Calculated properties

Tl2Ba3O5Br (P4/mmm) | r²SCAN+rVV10 | density 6.84 g/cm³ | energy above competing phases 81 meV/atom | cohesive energy 4.43 eV/atom | states at Fermi level 0.07 per eV per atom
triclinic sodium copper chromium selenide (Na4Cu3Cr6Se12) (P1, no. 1) | r²SCAN+rVV10 | density 5.27 g/cm³ | energy above competing phases 113 meV/atom | cohesive energy 3.66 eV/atom | states at Fermi level 0.11 per eV per atom
monoclinic intermetallic Cs4Pb4Sn5 (Cm, no. 8) | DFT (PBE) | volume 48.0 Å³/atom
SrLaTe2 (Pnma) | DFT (PBE) | volume 36.0 Å³/atom
orthorhombic calcium aluminum selenide (CaAl2Se4) (Cccm, no. 66) | r²SCAN+rVV10's gap, shifted by Allen-Heine-Cardona theory (r²SCAN) and a learned potential's expansion (of a structure that only it relaxed) | band gap at 300 K, with r2SCAN's phonons 3.15 eV
Zr5Si3B (P63/mcm) | DFT (r2SCAN) | energy of formation -0.87 eV/atom
rhombohedral holmium scandium sulfide (HoScS3) (R32, no. 155) | r²SCAN+rVV10 | density 4.45 g/cm³ | energy above competing phases 46 meV/atom
tetragonal intermetallic SrMgBi (I4/mmm, no. 139), no spin | DFT (r2SCAN) | volume 31.3 Å³/atom
orthorhombic intermetallic Mn3Ga2Al (Cmmm, no. 65) | DFT (PBE) | largest atomic moment 2.51 μB | magnetisation 1.07 T | size of the spin polarisation at Fermi level 33 % | lead of parallel spins over the best other order 37 meV per magnetic atom
rhombohedral BaB2O4 (R3c, no. 161) | hybrid DFT (HSE06) | calculated least direct gap 6.60 eV | density 3.77 g/cm³ | energy above competing phases -15 meV/atom; vs lab value: density 3.84 g/cm³ (β, single crystal, at 273 or 293 K)
KFeO2 (P212121) | PBE+U | largest atomic moment 3.56 μB | magnetisation 0.00 T | lead of parallel spins over the best other order -385 meV per magnetic atom; vs lab value: KFeO2 (Pbca): ordered moment 3.91 μB (for Fe)
triclinic PdSe2I6 (P-1, no. 2) | r²SCAN+rVV10 | density 5.15 g/cm³ | cohesive energy 2.14 eV/atom
hexagonal intermetallic Ba5Bi3 (P6_3/mcm, no. 193) | DFT (r2SCAN) | largest atomic moment 0.06 μB | magnetisation 0.03 T
monoclinic potassium barium bismuth chloride (KBaBiCl6) (Pc, no. 7) | r²SCAN+rVV10 | energy of formation -2.07 eV/atom
tetragonal Ba3In2S5Cl2 (I4/mmm, no. 139) | r²SCAN+rVV10 | density 4.34 g/cm³ | energy above competing phases 144 meV/atom | cohesive energy 4.31 eV/atom
tetragonal intermetallic Co2Pd2Pt (P4_12_12, no. 92) | DFT (r2SCAN) | calculated band gap 0.00 eV
Ag2PdBr6 (I4/m) | HSEsol | calculated band gap 0.98 eV
hexagonal Ce2HfB6C3 (P6/mmm, no. 191) | DFT (r2SCAN) | volume 10.9 Å³/atom
CaAuF7 (P-1) | DFT (r2SCAN) | volume 13.4 Å³/atom
AgMnF3 (Imma) | r²SCAN+U | calculated band gap 1.66 eV
monoclinic lithium copper rhodium chloride (LiCu2RhCl6) (C2, no. 5) | r²SCAN+rVV10 | calculated band gap 1.18 eV
rhombohedral CsSbBr6 (R-3, no. 148) | hybrid DFT (HSE06) | calculated least direct gap 2.13 eV
MnO(OH)2 (Cc) | r²SCAN+U+rVV10 | calculated band gap 1.32 eV
hexagonal intermetallic Sc5NiSn3 (P6_3/mcm, no. 193) | DFT (r2SCAN) | volume 21.5 Å³/atom